Q: What does CHGNet 0.3.0+D3(BJ) (machine-learned potential) give for 1T-SnSe2 (space group P-3m1)?
A: The lowest optical phonon frequency at Γ (imaginary shown as negative) is 81.68 cm-1.

Task: estimate the PBE result for PtAu (space group Pm-3m).
Answer: enthalpy of formation 0.12 eV per atom

Task: estimate the rev-vdW-DF2 result for Ba2AuGaH8 (space group P4mm).
Answer: average DOS within approximately ±0.4 eV of the Fermi level 0.102 states/eV per atom

Task: estimate the RPBE result for CoMnO2 (space group R-3m).
Answer: average DOS within approximately ±0.2 eV of the Fermi level 0.948 states/eV per atom, Fermi velocity averaged over the Fermi surface 0.846 10⁵ m/s, spin polarization near the Fermi level 100 % and largest on-site spin moment 4.397 μB

Task: estimate the PET-OMat-S (machine-learned potential) result for cubic ZnS.
Answer: volume 20.2 Å³ per atom
In experiments on it, the volume is 19.78 Å³/atom (diffraction).

Q: What does r²SCAN give for ZrNbN2 (space group P4/mmm) (-3.6% (110) biaxial strain) (remark: without LO-TO splitting)?
A: The highest phonon wavenumber at q = 0 (without LO–TO splitting) is 635 cm-1.

Q: What does PBE give for ZnRh2O4 (space group Fd-3m) (-1% (001) biaxial strain)?
A: The volume is 11.3 Å³ per atom.
Experiment gives unstrained ZnRh2O4 (Fd-3m) a volume of 11.12 Å³/atom (diffraction).

Task: estimate the PBEsol result for corundum-type In2O3 (applied [1-100]–[0001] shear of +4.5%).
Answer: energy relative to the unstrained structure 4.805 meV/atom and shear stress σs 2.658 GPa

Q: What does PBEsol give for ScAlO3 (space group R32)?
A: The hole effective mass (harmonic mean over directions) is 2.586 m₀.

Task: estimate the PBE result for VO2 (space group I41/amd).
Answer: net magnetic moment μ 0.33 μB/atom

Q: What does SevenNet-l3i5 (machine-learned potential) give for ScNbMo2Fe2 (space group Imm2) ([010] axis strained uniaxially by -1%)?
A: The energy relative to the unstrained structure is 0.532 meV/atom and the uniaxial stress (+ tensile, − compressive) is -1.057 GPa.

Task: estimate the r²SCAN result for a sheet of NbSeTe.
Answer: average DOS within approximately ±0.2 eV of the Fermi level 0.987 states/eV per atom

Q: What does PBEsol give for NiRhAsBi (space group P3m1)?
A: The volume is 17.6 Å³ per atom.

Q: What does PBEsol give for SrRuO3 (space group I4/mcm) ([100] axis strained uniaxially by +2.4%)?
A: The average DOS within approximately ±0.2 eV of the Fermi level is 0.584 states/eV per atom, the spin polarization near the Fermi level is -19.77 %, the largest on-site spin moment is 1.059 μB, the energy relative to the unstrained structure is 3.836 meV/atom and the uniaxial stress (+ tensile, − compressive) is 4.362 GPa.
As measured, unstrained SrRuO3 (perovskite, Pnma) has an ordered moment of 1.4 μB (for Ru, neutron diffraction).

Q: What does MACE-MPA-0 (machine-learned potential) give for Bi2RuLaO6 (space group R3)?
A: The bulk modulus is 91 GPa.

Q: What does WC give for rock-salt LaAs (space group Fm-3m) (at a pressure of 4 GPa) (remark: doubtful)?
A: The average DOS within approximately ±0.2 eV of the Fermi level is 0.128 states/eV per atom.